First-principles data

orthorhombic InGa5P3As3 (Pmm2), neutral As antisite on the Ga site (next to 4 As), simulation box of 24 atoms by HSE → calculated largest spacing between adjacent energy levels near the Fermi level 0.443 eV, calculated energy separation between the highest filled and lowest empty states 0.443 eV
3C-SiC, substitutional Cl impurity at the C site, 1 out of 27 by r2SCAN+D3(BJ) → calculated largest spacing between adjacent energy levels near the Fermi level 1.380 eV, calculated energy separation between the highest filled and lowest empty states 0.000 eV [experiment: undoped SiC (3C, F-43m): band gap = 2.39 eV]
tetragonal TaCo2Al5 (I4/mmm) by EAM (force field) (remark: doubtful: it relaxed to a cell whose proportions differ from the given one's by over 8%) → minimum optical phonon frequency ω_min at the Γ point (imaginary modes negative) 92.22 1/cm
hexagonal MoAl5 (P6_322), substitutional Ti impurity at the Al site (site 3 of 3), 1 out of 30 by GGA-PBEsol → substitution energy E_sub -0.02 eV
monoclinic PdAu2Zn6 (100) surface (C2/m), film thickness 8.3 Å by GGA-PBEsol → work function 4.32 eV
La2PdCuGe2 (P-6m2) by r²SCAN → D(E) averaged from about 0.4 eV below to about 0.4 eV above EF 0.578 states/eV per atom
hexagonal NbAu2 (P6/mmm), substitutional Pb impurity at the Au site, 1 out of 18 by GGA-PBEsol → D(E) averaged from about 0.4 eV below to about 0.4 eV above EF 0.597 states/eV per atom
BeZnS2 (Pna21), (100) surface, 6.2 Å film by HISS → calculated E_gap 4.80 eV
hexagonal PbO (P6_3mc), substitutional Sb impurity at the Pb site (site 2 of 2), 1 out of 16 by MACE-MPA-0 (machine-learned potential) (remark: doubtful: it includes the strain energy of another functional's geometry) → substitution energy E_sub 0.07 eV
ZrVSi2O7 (C2), neutral O vacancy (site 3 of 4), 33-atom cell by GGA-PBEsol → maximum atomic displacement in the host lattice 0.273 Å
VMo4 (C2/m), (001) surface, 5.3 Å film by r2SCAN+SOC → work function 3.78 eV
monoclinic ordered In0.25Ga0.75As0.25Sb0.75 (Cm) by BEEF-vdW → calculated E_gap 0.00 eV
triclinic Ag7Al (P-1), neutral Ag self-interstitial, simulation box of 24 atoms by DFT-LDA → D(E) averaged from about 0.4 eV below to about 0.4 eV above EF 0.260 states/eV per atom
tetragonal Co2AgAl3 (110) surface (P4/mmm), film thickness 6.0 Å by GGA-PBEsol → D(E) averaged from about 0.2 eV below to about 0.2 eV above EF 0.783 states/eV per atom
BaSrPdAl (R3m), neutral Al-on-Pd antisite, 28-atom cell, from the pure elements by optB88-vdW (remark: doubtful: it includes the strain energy of another functional's geometry) → energy of formation 1.07 eV
trigonal ordered Hg0.25Zn0.75S0.25Te0.75 (P3m1), neutral Hg antisite on the S site, supercell size: 32 atoms, reference: pure elements by r2SCAN+SOC (remark: doubtful: it includes the strain energy of another functional's geometry) → energy of formation 3.03 eV
orthorhombic K4Re2OCl10 (Fmmm), substitutional Al impurity at the Re site, 1 out of 4 by MS1 (remark: not the ground state) → net spin magnetic moment per cell 2 Bohr magnetons, maximum local spin moment 0.856 Bohr magnetons
monoclinic ordered Ga0.75Al0.25As0.5Sb0.5 (C2), substitutional Sn impurity at the Ga site (site 2 of 2), 1 out of 12 by r2SCAN+rVV10+SOC (remark: doubtful: it includes the strain energy of another functional's geometry) → substitution energy E_sub 1.32 eV
cubic Mg4HfSnO8 (F-43m), substitutional Bi impurity at the Sn site, 1 out of 4 by r2SCAN+D3(BJ) → calculated largest spacing between adjacent energy levels near the Fermi level 1.615 eV, calculated energy separation between the highest filled and lowest empty states 0.497 eV
orthorhombic ordered Mg0.5Zn0.5O (100) surface (Pmma), film thickness 6.4 Å by r²SCAN → IP 5.29 eV
tetragonal Al2SiTe (I-42d) by DFT-LDA (remark: doubtful) → me* 0.33 m_0
orthorhombic NaSnBr3 (Cmc2_1) by DFT-LDA → me* 0.56 m_0
monoclinic ordered Mg0.25Cd0.75S0.75Te0.25 (Cm), neutral Cd-site vacancy (site 4 of 6), supercell size: 32 atoms, reference: pure elements by HSE (remark: doubtful: it includes the strain energy of another functional's geometry) → energy of formation 2.59 eV
InGaN2 (Cm), C substituting for N (site 8 of 8), 1 in 16 by AM05 → calculated largest spacing between adjacent energy levels near the Fermi level 0.510 eV, calculated energy separation between the highest filled and lowest empty states 0.000 eV [experiment: In0.5Ga0.5N (alloy, wurtzite, P63mc): band gap = 1.75 eV (film, 295 K, optical absorption)]
Cs2SnCl2I2 (I4/mmm), neutral Sn-on-I antisite, 35-atom cell by DD-PBE0 → calculated largest spacing between adjacent energy levels near the Fermi level 1.844 eV, calculated energy separation between the highest filled and lowest empty states 1.844 eV, net spin magnetic moment per cell 3 Bohr magnetons, maximum local spin moment 0.903 Bohr magnetons [experiment: undoped Cs2SnCl2I2 (I4/mmm): optical gap = 2.62 eV]
orthorhombic ordered Hf1.5Zr0.5Co (Pmc2_1) by GGA-PBEsol → bulk modulus 140 GPa
rhombohedral Pd2NiSn4 (10-11) surface (R-3m), film thickness 7.2 Å by r²SCAN → work function 4.38 eV
rhombohedral K2TlSbCl6 (R3), substitutional Bi impurity at the Sb site, 1 out of 4 by HSE → calculated largest spacing between adjacent energy levels near the Fermi level 3.281 eV, calculated energy separation between the highest filled and lowest empty states 3.281 eV
hexagonal CrIr2 (10-10) surface (P-62m), film thickness 6.2 Å by GGA-PBEsol → calculated E_gap 0.00 eV
ε-Ni3N, substitutional Zn impurity at the Ni site, 1 out of 18 by HSE → substitution energy E_sub -0.15 eV
tetragonal PtCoNi2Si2 (P4mm) by vdW-DF-C09 → V/N 12.0 Å³/atom
tetragonal Nb5Te4 (I4/m) by HSE12s → D(E) averaged from about 0.4 eV below to about 0.4 eV above EF 0.459 states/eV per atom